DFT results

According to PET-MAD-S 1.6+D3(BJ) (machine-learned potential), In3SbS2Se4 in Cm has a bulk modulus B0 of 31 GPa.
According to PBEsol, Na6Se5O in P3 has a V/N of 24.4 A^3/atom.
According to PET-OMat-S (machine-learned potential), PbSi4C5 in I-4 has a lowest zone-center optical phonon frequency (negative if imaginary) of 180.6 cm^-1.
At the PBE+U level, RhMnLiO4 in Imma shows a maximum spin magnetic moment on a single atom of 3.350 μB.
According to PBE, SnZnN2 in F-43m has a calculated density of 6.247 g/cm3, an average nearest-neighbor distance of 2.062 Å and a cell length a of 9.662 Å.
At the PBEsol level, LiCo2S2O2 in Cm shows a V/N of 11.7 A^3/atom.
At the r2SCAN level, NbTaTi2N4 in R3m (under biaxial strain of +1.6% in the (0001) plane) shows a N(E) within ~0.2 eV of EF of 0.429 states/eV per atom, a total energy per atom referenced to zero strain of 6.613 meV atom⁻¹ and a mean in-plane stress σ∥ (positive = tensile) of 6.699 GPa.
According to WC, Co3Pt2Si10 in I4/mmm has a N(E) within ~0.4 eV of EF of 0.233 states/eV per atom.
At the PBEsol level, fluorite-type Al2Au (at 16 gigapascals) shows a V/N of 16.2 A^3/atom. Measurements on Al2Au (Fm-3m) at ambient pressure find a volume of 18.00 Å³/atom (diffraction).
At the PBEsol level, ordered CdSe0.25Te0.75 in Cc shows a V/N of 32.7 A^3/atom.
According to PBEsol, BaSrTi2O6 in P4/mmm (-2.4% uniaxial strain along [110]) (remark: doubtful) has a reciprocal of the direction-averaged inverse hole effective mass of 1.128 m0.
According to PBE+D3(BJ), ordered NbS0.25Se1.75 in P3m1 (under biaxial strain of -2% in the (0001) plane) (remark: doubtful) has a N(E) within ~0.4 eV of EF of 0.680 states/eV per atom.
At the PBEsol level, AlYO3 in Imma (uniaxial [001] strain of +1.5%, laterally clamped) (remark: without LO-TO splitting) shows a maximum zone-center phonon frequency (no LO-TO splitting) of 741 cm^-1.
According to PBE, HfTa3C2P2 in P3m1 has an E_f of -0.52 eV atom⁻¹.
According to rev-vdW-DF2, FeCl2 in C2/m (under biaxial strain of +1.5% in the (001) plane) (remark: not the ground state) has a cell length a of 6.306 Å, a b-axis lattice constant of 3.496 Å, a unit cell dimension c of 6.089 Å, a calculated density of 3.344 g/cm3, an average nearest-neighbor distance of 2.459 Å and a shortest bond length from Cl to its first coordination sphere of 2.459 Å. In the lab, unstrained FeCl2 (lawrencite, R-3m) shows a density of 3.212 g/cm³ (298 K, X-ray diffraction).
According to PBE, Fe2Pt3Ni3 in Cmmm (-3% uniaxial strain along [010]) has a V/N of 13.1 A^3/atom.
At the r2SCAN level, Zn4Te3Se in P-43m shows a calculated density of 5.549 g/cm3, an average nearest-neighbor distance of 2.552 Å, a cell length a of 6.004 Å and an average nearest-neighbor distance at the 4-coordinate Zn site of 2.601 Å.
According to PBE+U, V2CdO5 in Pmmn has an E_f of -2.21 eV atom⁻¹.
According to SevenNet-0 (machine-learned potential), NbTiCa2O6 in Pmm2 has a V/N of 12.8 A^3/atom.
According to r2SCAN, YNi2Ge2 in I4/mmm has a N(E) within ~0.2 eV of EF of 0.622 states/eV per atom.
According to HSE06, Li2Na2TeSe3 in P3m1 (at 0.5 gigapascals) has a calculated bandgap of 0.88 eV.
According to RPBE, Nb2MgSr3O9 in P-3m1 (under uniaxial strain of +0.5% in the [11-20] direction) has a calculated bandgap of 2.77 eV.
At the PBE+D3 level, Al3GaIn2N6 in Cm (under biaxial strain of -0.75% in the (001) plane) shows an average electron effective mass of 0.19 m0.
According to SevenNet-0 (machine-learned potential), TaGe in F-43m has a stiffness matrix element C11 of 52.08 GPa, a stiffness matrix element C12 of 91.55 GPa and a stiffness matrix element C44 of -58.94 GPa.